DFT results

| compound | space group | case | experiment | method | remark | result |
|---|---|---|---|---|---|---|
| Fe2PSiY | I4mm | Pt replacing Fe (Pt_Fe), 1 in 10 | - | LAK | - | average DOS within approximately ±0.4 eV of the Fermi level 0.458 states/eV per atom |
| Ag2AuPt | R-3m | - | - | PET-OMat-S (machine-learned potential) | - | incompressibility 133 GPa |
| GaPSr | Pnma | Te replacing P (Te_P), 1 in 8 | - | AM05 | doubtful: it includes the strain energy of another functional's geometry | substitution energy E_sub 0.37 eV |
| Mg2NSc6 (111) surface | Fm-3m | 5.2 Å film | - | HISS | - | work function 3.75 eV |
| AgO2Sr (110) surface | C2/m | 14.3 Å film | - | r²SCAN | - | surface energy 1.43 J m-2 |
| Al16Ni7Ti6 | Fm-3m | neutral missing Ni atom (V_Ni) (site 2 of 2), 29-atom cell | - | HSE06 | - | average DOS within approximately ±0.4 eV of the Fermi level 0.296 states/eV per atom |
| AgAl6CuNi2 | P3m1 | neutral Al antisite on the Ni site (Al_Ni) (site 1 of 2), 40-atom cell | - | LDA | - | average DOS within approximately ±0.4 eV of the Fermi level 0.257 states/eV per atom |
| monoclinic AlNbO4 | C2/m | Sn substituting for Al, 1 in 6 | - | PBEsol+DMFT | - | largest screened d-shell local moment in the paramagnetic phase 0.836 Bohr magnetons; largest instantaneous d-shell magnetic moment 1.522 Bohr magnetons |
| AgRhGeS4 | Imma | neutral Ge vacancy, 28-atom cell, from the pure elements | - | PET-OMat-S+D3(BJ) (machine-learned potential) | - | formation enthalpy 4.25 eV |
| TaCl4 | C2/m | Sb substituting for Ta, 1 in 12 | - | LDA | doubtful: it includes the strain energy of another functional's geometry | substitution energy E_sub 3.23 eV |
| SSeW | Pmma | neutral interstitial Se (Se_i), 24-atom cell | - | r2SCAN+D3(BJ) | doubtful: the cells may differ in a second way, such as a distortion that only some of them made, so their differences needn't come from the stated change | maximum displacement of a host atom from its unrelaxed position 0.989 angstrom |
| CaO2Sr (110) surface | P4/mmm | 22.3 Å film | - | r²SCAN | - | surface energy 0.61 J m-2 |
| In6NP2As3 | P1 | neutral P vacancy (site 2 of 2), 24-atom cell | - | mBEEF | - | calculated gap between the highest occupied and lowest unoccupied levels 0.000 eV |
| Th2S3-type O3Ti2 | - | Pb replacing Ti (Pb_Ti) (site 2 of 2), 1 in 16 | - | HSE06 | doubtful: it includes the strain energy of another functional's geometry | substitution energy E_sub 8.18 eV |
| GdTe3 | Cmcm | - | formation enthalpy = -385.9 kJ/mol (298 K, EMF of concentration cells against a GdTe electrode) | r2SCAN+D3(BJ) | doubtful: it includes the strain energy of another functional's geometry | ΔE_f -1.09 eV atom⁻¹ |
| Ag2MoPd9 | P4/mmm | Au replacing Pd (Au_Pd) (site 1 of 4), 1 in 18 | - | HSE06 | - | average DOS within approximately ±0.4 eV of the Fermi level 0.597 states/eV per atom |
| BaRh2Zn2 | I4/mmm | neutral interstitial Rh (Rh_i), 25-atom cell, from the pure elements | - | PBEsol | - | formation enthalpy 1.13 eV |
| AsIrTe | Pmn21 | - | - | r²SCAN | - | volume 20.7 A^3/atom |
| CGa2Ti6 (111) surface | Fm-3m | 18.7 Å film | - | AM05 | - | magnetization M 0.18 μB per atom |
| Ge6Se8Sn | R-3 | 2D form, 1 layer | - | rVV10 | - | calculated energy band gap 0.64 eV |
| S7SeSn2Ta2 | P3m1 | As replacing S (As_S) (site 1 of 7), 1 in 28 | - | MACE-MPA-0 (machine-learned potential) | doubtful: it includes the strain energy of another functional's geometry | substitution energy E_sub 1.62 eV |
| AlC2TiV3Zn | Cm | - | - | PBEsol | - | ΔE_f -0.55 eV atom⁻¹ |
| BaRhBiO6 | P312 | (11-20) surface, 10.8 Å film | - | BEEF-vdW | - | magnetization M 0.11 μB per atom |
| monazite-type BiPO4 | P21/c | As substituting for P, 1 in 4 | - | PBEsol | - | substitution energy E_sub 3.93 eV |
| BaCl2O6 (010) surface | Fdd2 | 13.3 Å film | - | SCAN+rVV10 | doubtful: it includes the strain energy of another functional's geometry | surface energy 0.31 J m-2 |
| MgO6Si2Sn | R3 | 2D form, 2 layers | - | r2SCAN-L | doubtful | ionization energy 3.57 eV |
| AgFPbSe (100) surface | P4/nmm | 12.3 Å film | - | HSE06 | - | surface energy 0.32 J m-2 |
| Hf2S5SeSn | - | neutral missing Hf atom (V_Hf) (next to 6 S) in a sheet, 27-atom cell | - | HSE06 | - | calculated largest spacing between adjacent energy levels near the Fermi level 1.825 eV; calculated gap between the highest occupied and lowest unoccupied levels 1.825 eV |
| Co3FeNi2 | P3m1 | - | - | PBEsol | - | frequency of the lowest Γ-point optical mode (negative values denote imaginary frequencies) 66.37 cm⁻¹ |
| CuMoRu5W | Amm2 | - | - | PBEsol | - | average DOS within approximately ±0.4 eV of the Fermi level 0.775 states/eV per atom; formation energy referenced to the Amm2 phases of W2Ru5Cu and Mo2Ru5Cu 0.111 meV per atom |
| Cu3La4Ru | Pmm2 | - | - | PBEsol | - | volume 23.4 A^3/atom |
| VRh2 | Pnma | (001) surface, 15.3 Å film | - | r²SCAN | - | mean NN distance 2.435 angstrom; z_max − z_min of the slab's atomic positions 13.94 angstrom; minimum interatomic distance 2.282 angstrom |